First-principles data

SrCaCrNbO6 (space group Pc) by PBEsol -> volume 12 Å³ per atom
BaTe3 (barium tritelluride) (space group P-421m) by r2SCANh -> volume 36 Å³ per atom
Fe21Al2B6 (space group Fm-3m) by revTPSS -> volume 10 Å³ per atom
PbCu2SiS4 (space group P3221) by r²SCAN -> volume 20 Å³ per atom
VCo2Ni (space group P4/mmm) by r²SCAN -> volume 11 Å³ per atom
orthorhombic gallium ferrite (space group Pna21) by r2SCAN+U -> volume 10 Å³ per atom
GaAl3As4 (space group P-43m) by r²SCAN -> volume 23 Å³ per atom
Ni7UO2(BO4)2(BO3)2 (space group Pnnm) by r2SCAN+U -> volume 10 Å³ per atom; vs measured: volume 9.52 Å³/atom (diffraction)
rhombohedral BiAlO3 by HSE06 -> volume 11 Å³ per atom
ZnAl2GeN4 (space group Pmn21) by r²SCAN -> volume 11 Å³ per atom
alpha-gadolinium metaborate by r²SCAN -> volume 10 Å³ per atom; vs measured: volume 9.81 Å³/atom (diffraction)
ScHf4N5 (space group Immm) by r²SCAN -> volume 12 Å³ per atom
Lu17Al6RuO36 (space group P1) by r²SCAN -> volume 12 Å³ per atom
Sr12CaAu7 (space group R-3) by r²SCAN -> volume 40 Å³ per atom
fluoborite (Mg3(BO3)F3) by r2SCAN+rVV10 -> volume 10 Å³ per atom; vs measured: volume 10.41 Å³/atom (diffraction)
Zr2Se (space group P63/mmc) by r²SCAN -> volume 22 Å³ per atom; vs measured: Zr2Se (Pnnm): volume 19.91 Å³/atom (diffraction)
xenotime yttrium orthophosphate (space group I41/amd) by HSE06 -> volume 12 Å³ per atom; vs measured: volume 11.94 Å³/atom (diffraction)
GeXe15N16H16O48F32 (space group Cm) by r2SCAN+D4 -> volume 14 Å³ per atom
Sr2TaVO6 (space group I4/m) by r²SCAN -> volume 12 Å³ per atom
ZnIn2SiAs4 (space group I-42m) by r2SCAN+rVV10 -> volume 25 Å³ per atom
Ti7RuV16O32 (space group I222) by HSE06 -> volume 11 Å³ per atom
ThNI (thorium nitride iodide) (space group P4/nmm) by r2SCAN+D4 -> volume 26 Å³ per atom
Ge4TeSe3 (space group Pmn21) by HSEsol -> volume 23 Å³ per atom
Ag2Al2Te3S (space group C2) by r²SCAN -> volume 28 Å³ per atom
Sc6Al2O (space group Fm-3m) by r²SCAN -> volume 19 Å³ per atom
Cu8Ge (space group I4/mmm) by r2SCAN+rVV10 -> volume 12 Å³ per atom
Bi6O8S (space group C2/m) by r²SCAN -> volume 19 Å³ per atom
GdAl3 (space group P63/mmc) by r²SCAN -> volume 20 Å³ per atom
C2H2N6 (space group P21/c) by r2SCAN+rVV10 -> volume 9 Å³ per atom; vs measured: volume 9.93 Å³/atom (298 K, diffraction)
Sr2Zn5Si3 (space group P4mm) by r²SCAN -> volume 19 Å³ per atom
Hf5O2 (space group C2/c) by r2SCAN+rVV10 -> volume 16 Å³ per atom
double perovskite CaMnTi2O6 (space group P42mc) by r2SCAN+U -> volume 11 Å³ per atom